Computed values

Crystal, Symmetry, Case, Functional, Result, lab value
Si5CGe4, R3m, +2% biaxial strain in the (0001) plane, PBEsol, lattice constant a 3.840 Å; lattice constant c 46.03 Å; density 3.754 g/cm³; mean distance to the nearest neighbour 2.266 Å; shortest distance from Ge to its first shell of neighbours 2.366 Å; longest distance from Ge to its first shell of neighbours 2.394 Å, -
dimagnesium plumbide, No. 164, -, r2SCAN, volume 25.2 Å³/atom, "Mg2Pb (Fm-3m): volume = 26.38 Å³/atom (293 K, diffraction)"